Formula  Space group  lab value  Functional  Bulk modulus K [GPa]
CaZn2  Imma, orthorhombic  -  r²SCAN  50
monoclinic arsenic tritelluride  -  bulk modulus = 24 GPa (powder, high-pressure X-ray diffraction)  r2SCAN+rVV10, Reuss's bound, as under hydrostatic pressure  23
TlSe-type thallium indium diselenide  -  -  BEEF-vdW  22
W5B21  P63/m  -  PET-MAD, Reuss's bound at 300 K, on a structure that the potential relaxed and DFT didn't  279
hedenbergite (CaFeSi2O6)  -  bulk modulus = 117 GPa (hedenbergite, single crystal, 298 K, X-ray diffraction)  r2SCAN+U  117
hexagonal cadmium sulphide  -  bulk modulus = 60.7 GPa (greenockite, single crystal, 298 K, adiabatic, constant electric field)  LAK  58
Ti2AlN  P63/mmc  bulk modulus = 169 GPa (powder, synchrotron X-ray diffraction in a diamond anvil cell to about 50 GPa)  r2SCAN, Reuss's bound at 300 K  161
ytterbium monotelluride  Fm-3m, cubic  bulk modulus = 46 GPa (298 K)  PBE0  38
ferrous orthosilicate  Pnma, orthorhombic  bulk modulus = 137.9 GPa (fayalite)  HSE  136
zircon-type holmium orthophosphate  -  bulk modulus = 152 GPa (zircon, single crystal, 300 K, high-pressure single-crystal XRD)  rev-vdW-DF2  152
B1 lithium fluoride  -  bulk modulus = 67.1 GPa (NaCl structure, 298 K, adiabatic)  HSE  74
otavite (cadmium carbonate)  -  bulk modulus = 97 GPa  r2SCAN+D3  110
sillenite-type Bi12GeO20  -  bulk modulus = 63 GPa (powder, synchrotron X-ray diffraction under pressure)  r²SCAN  62
delta3-molybdenum mononitride  -  bulk modulus = 345 GPa (powder, synchrotron X-ray diffraction in a diamond anvil cell)  GGA-PBEsol  367
gahnite (zinc aluminate)  -  bulk modulus = 202 GPa (normal spinel, powder)  PBE+D3  197
nickel(II) oxide  Fm-3m, cubic  bulk modulus = 196 GPa (NaCl type)  PBEsol, Reuss's bound at 300 K, on the crystal relaxed again in that  211